Computed values

At the DFT (PBEsol) level, monoclinic intermetallic TiV$_3$Mn$_4$ (space group C2/m) shows a computed band gap of 0.00 eV.
At the LAK level, Sc2ZrAs3 (space group I4/mmm) (on the lattice of Sc2TiAs3) shows a computed band gap of 0.00 eV.
According to r2SCAN meta-GGA, monoclinic gallium tantalum niobium oxide Ga$_4$TaNb$_3$O$_{16}$ (space group C2) (uniaxial strain ∥ [001]: -3.6%) has a computed band gap of 3.64 eV.
According to r²SCAN+D3(BJ), monoclinic Tl$_2$TeS$_4$ (space group C2/m) has a computed band gap of 0.62 eV.
According to HSE06+D3, β-O (-1% biaxial strain parallel to (0001)) has a computed band gap of 4.23 eV.
According to GW (G0W0 from r²SCAN), tetragonal TiSiO$_4$ (space group I4$_1$/a) (uniaxial strain ∥ [110]: +3%) has a computed band gap of 3.99 eV.
According to mBJ, Ba2MgN6C6O6 (space group R-3) has a computed band gap of 5.62 eV.
According to optB88-vdW, Ga2BN2Sb (space group P3m1) has a computed band gap of 0.00 eV.
According to MGGAC, tetragonal intermetallic ZrAu$_5$Ag$_2$ (space group I4/mmm) has a computed band gap of 0.00 eV.
According to HSE06 hybrid DFT, wurtzite ZnO (space group P63mc) (+1.5% shear strain between [11-20] and [1-100]) has a computed band gap of 2.45 eV. As measured, unstrained ZnO (P63mc) has a band gap of 3.34 eV.
At the TM level, rhombohedral AuGaSTe (space group R3m) (at the lattice parameters of InGaSTe) shows a computed band gap of 0.00 eV.
According to vdW-DF-cx, Cr2Ir3Zn (space group P4/mmm) has a computed band gap of 0.00 eV.
According to HSE06+D3(BJ), triclinic C$_{18}$H$_{14}$O$_2$Te$_2$ (space group P$\bar{1}$) has a computed band gap of 1.27 eV.
At the r2SCAN meta-GGA level, palmierite-type Ba$_3$V$_2$O$_8$ (uniaxial strain ∥ [1$\bar{1}$00]: -1%) shows a computed band gap of 4.14 eV. In experiments on unstrained Ba3V2O8 (rhombohedral, R-3m), the optical gap is 4.0 eV (fundamental absorption boundary, optical absorption).
According to DFT (PBEsol), cubic intermetallic LaPd$_5$ (space group F$\bar{4}$3m) (at the lattice parameters of LaCu$_5$) has a computed band gap of 0.00 eV.
According to DD-r²SCANH, monoclinic C$_2$H$_6$Br$_2$SSe (space group P2$_1$/c) has a computed band gap of 4.26 eV.
At the revM11 level, rhombohedral Mg$_2$Mn$_2$S$_3$Te (space group R3m) shows a computed band gap of 6.97 eV.
At the B1WC level, hexagonal Al$_4$SiC$_4$ (space group P6$_3$mc) shows a computed band gap of 2.05 eV. In experiments on Al4SiC4 (P63mc), the band gap is 2.5 eV (hexagonal wurtzite-type Al4SiC4, phase modulated spectroscopic ellipsometry).
At the r²SCAN+D3(BJ)-ATM level, monoclinic lutetium scandium aluminum oxide Lu$_2$ScAlO$_6$ (space group C2/m) (uniaxial strain ∥ [010]: +1.5%) shows a computed band gap of 4.54 eV.
According to r²SCANh, monoclinic rhodium tin telluride RhSnTe (space group P2$_1$/c) (-1.5% biaxial strain parallel to (010)) has a computed band gap of 0.60 eV.
At the DSH level, orthorhombic aluminum sulfide AlS (space group Cmcm) (at the lattice parameters of GaS) shows a computed band gap of 2.36 eV.
At the M11 level, Pb3ZnSSe3 (space group Amm2) (at 0.5 GPa) shows a computed band gap of 5.17 eV.
At the HSE06 hybrid DFT level, tetragonal CsNa$_2$SbSe$_4$ (space group I$\bar{4}$2m) (uniaxial strain ∥ [100]: +1.6%) shows a computed band gap of 2.73 eV.
At the B3LYP level, orthorhombic potassium lanthanum titanium oxide KLaTi$_2$O$_6$ (space group Amm2) (relaxed from orthorhombic Amm2) shows a computed band gap of 3.72 eV.